Task: estimate the DFT-PBE result for monoclinic Tl<sub>3</sub>Ag<sub>5</sub>Se<sub>4</sub> (Pm).
Answer: cell volume per atom 25.8 A^3/atom

Q: What does DFT-PBE give for half-Heusler GdAuPb?
A: The cell volume per atom is 27.5 A^3/atom.
Measurements on GdAuPb (F-43m) find a volume of 25.91 Å³/atom (diffraction).

Task: estimate the DFT-HSE06 result for orthorhombic Ba<sub>2</sub>PtSn (Cmcm).
Answer: cell volume per atom 34.1 A^3/atom

Q: What does DFT-HSE06 give for monoclinic Be<sub>2</sub>BrCl<sub>3</sub> (P2<sub>1</sub>)?
A: The cell volume per atom is 27.3 A^3/atom.

Task: estimate the DFT-r2SCAN result for orthorhombic Li<sub>2</sub>Mn<sub>3</sub>CuP<sub>3</sub> (Pmmn).
Answer: cell volume per atom 15.5 A^3/atom

Q: What does DFT-r2SCAN give for tetragonal MoNi<sub>4</sub>Be<sub>5</sub> (P4/mmm)?
A: The cell volume per atom is 9.3 A^3/atom.

Task: estimate the r2SCAN+U result for trigonal LiMnFeF<sub>6</sub> (P312).
Answer: cell volume per atom 11.3 A^3/atom

Task: estimate the r2SCAN+U result for triclinic NaFe<sub>2</sub>F<sub>6</sub> (P1).
Answer: cell volume per atom 14.1 A^3/atom

Task: estimate the r2SCAN+rVV10 result for monoclinic La<sub>2</sub>BrCl<sub>2</sub> (C2/m).
Answer: cell volume per atom 31.5 A^3/atom

Task: estimate the r2SCAN+U result for monoclinic CoMnF<sub>4</sub> (Cm).
Answer: cell volume per atom 11.6 A^3/atom

Q: What does DFT-r2SCAN give for cubic YbB<sub>6</sub> (Pm-3m)?
A: The cell volume per atom is 9.9 A^3/atom.

Q: What does r2SCAN+U give for tetragonal CrRhTeO<sub>6</sub> (P4<sub>2</sub>nm)?
A: The cell volume per atom is 10.7 A^3/atom.

Q: What does DFT-r2SCAN give for UCoH (Cmcm)?
A: The cell volume per atom is 12.9 A^3/atom.

Q: What does DFT-r2SCAN give for CsSrF3 (Fd-3m)?
A: The cell volume per atom is 23.7 A^3/atom.

Q: What does r2SCAN+U give for Rb2FeO3 (C2/c)?
A: The cell volume per atom is 16.9 A^3/atom.

Q: What does DFT-r2SCAN give for monoclinic Na<sub>6</sub>ZnSn<sub>2</sub> (C2/m)?
A: The cell volume per atom is 28.0 A^3/atom.
Experimentally, it has a volume of 28.26 Å³/atom (293 K, diffraction).

Q: What does DFT-r2SCAN give for Cs2CuBeF6 (P21/m)?
A: The cell volume per atom is 21.0 A^3/atom.

Task: estimate the DFT-r2SCAN result for tetragonal Ta<sub>3</sub>Fe<sub>5</sub>B<sub>2</sub> (P4/mbm).
Answer: cell volume per atom 11.3 A^3/atom

Task: estimate the DFT-r2SCAN result for orthorhombic HgFeF<sub>5</sub> (Immm).
Answer: cell volume per atom 15.1 A^3/atom

Q: What does r2SCAN+rVV10 give for PdF2-type ZnF<sub>2</sub>?
A: The cell volume per atom is 10.4 A^3/atom.
Experiment gives ZnF2 (P42/mnm) a volume of 11.56 Å³/atom (diffraction).

Q: What does r2SCAN+rVV10 give for RbPbBr3 (Cmcm)?
A: The cell volume per atom is 35.5 A^3/atom.

Q: What does HSE06+D3 give for TiSeS (P3m1)?
A: The cell volume per atom is 19.1 A^3/atom.

Task: estimate the r2SCAN+rVV10 result for tetragonal CsRh<sub>2</sub>Sb<sub>2</sub> (I4/mmm).
Answer: cell volume per atom 27.3 A^3/atom

Q: What does DFT-PBE give for tetragonal NaMg<sub>2</sub>CoH<sub>4</sub> (I-42m)?
A: The cell volume per atom is 10.5 A^3/atom.